Calculated properties

rev-vdW-DF2 run on orthorhombic PNCl2 (#33) finished: V/N = 21.8 Å^3/atom [experimental value: PNCl2 (Pnma): volume 23.65 Å³/atom (diffraction)]
r²SCAN+rVV10 run on monoclinic BaReO3Cl3 (#7) finished: V/N = 21.1 Å^3/atom
GGA-PBE run on hexagonal SrAgP (#194) finished: V/N = 23.7 Å^3/atom [experimental value: volume 23.09 Å³/atom (diffraction)]
r²SCAN run on tetragonal Ce2MgSn2 (#127) finished: V/N = 29.0 Å^3/atom
r²SCAN run on tetragonal Mg3ZrCu2Hg2 (#99) finished: V/N = 18.1 Å^3/atom
r²SCAN+U run on triclinic Al3CrO6 (#2) finished: V/N = 8.8 Å^3/atom
r²SCAN+U run on monoclinic Li2GaCrO4 (#13) finished: V/N = 8.8 Å^3/atom
GGA-PBE run on hexagonal LiMn6Ga2Ge4 (#191) finished: V/N = 14.5 Å^3/atom
r²SCAN+D4 run on triclinic Cl4O3 (#2) finished: V/N = 21.3 Å^3/atom
r²SCAN+rVV10 run on HgAu2Se2 (P21/m) finished: V/N = 26.1 Å^3/atom
r²SCAN run on hexagonal BaPb3 (#194) finished: V/N = 34.5 Å^3/atom
r²SCAN+U run on rhombohedral Mn2TiIrO6 (#146) finished: V/N = 10.9 Å^3/atom
HSEsol run on cubic ordered In0.25Al0.75P (#215) finished: V/N = 21.3 Å^3/atom
r²SCAN run on triclinic KP2O5F (#1) finished: V/N = 17.5 Å^3/atom
r²SCAN run on tetragonal ZrCdAs2 (#115) finished: V/N = 28.4 Å^3/atom
r²SCAN run on Ca3SiO (I4/mmm), no spin finished: V/N = 20.7 Å^3/atom [experimental value: Ca3SiO (Pnma): volume 20.98 Å³/atom (diffraction)]
r²SCAN run on tetragonal Ni3Sb (#139), no spin finished: V/N = 12.6 Å^3/atom [experimental value: Ni3Sb (Pmmn): volume 13.02 Å³/atom (diffraction)]
r²SCAN+U run on orthorhombic RbMgFeF6 (#74) finished: V/N = 15.1 Å^3/atom
r²SCAN+rVV10 run on monoclinic BaS2 (#15) finished: V/N = 29.2 Å^3/atom [experimental value: volume 29.04 Å³/atom (diffraction)]
r²SCAN run on hexagonal RhTe (#194) finished: V/N = 20.0 Å^3/atom [experimental value: volume 19.51 Å³/atom (diffraction)]
r²SCAN+rVV10 run on monoclinic ferroelectric Sn2P2S6 finished: V/N = 23.4 Å^3/atom [experimental value: volume 22.86 Å³/atom (diffraction)]
HSE run on orthorhombic Sr3Hf2O7 (#36) finished: V/N = 14.6 Å^3/atom
GGA-PBE run on LiSbO3 (Fddd) finished: V/N = 12.4 Å^3/atom [experimental value: LiSbO3 (Pnna): volume 10.78 Å³/atom (diffraction)]
r²SCAN run on triclinic Ca16Pd3SnO24 (#2) finished: V/N = 12.8 Å^3/atom
r²SCAN run on rhombohedral RbPF6 (#148) finished: V/N = 14.2 Å^3/atom
r²SCAN run on rhombohedral La2Ni6Be11 (#166) finished: V/N = 11.2 Å^3/atom
r²SCAN run on tetragonal Y2MgS2F4 (#107) finished: V/N = 17.4 Å^3/atom
r²SCAN run on monoclinic Sr3PtCd5 (#5) finished: V/N = 27.4 Å^3/atom
GGA-PBEsol run on CuO (P42/mmc) finished: V/N = 10.7 Å^3/atom [experimental value: CuO (C2/c): volume 10.13 Å³/atom (diffraction)]
GGA-PBE run on tetragonal LiCrAs (#129) finished: V/N = 15.5 Å^3/atom
r²SCAN run on LiGaSe2 (I-42d) finished: V/N = 23.3 Å^3/atom [experimental value: LiGaSe2 (Pna21): volume 22.98 Å³/atom (diffraction)]
r²SCAN run on orthorhombic Ba5PdCdPb (#69) finished: V/N = 41.2 Å^3/atom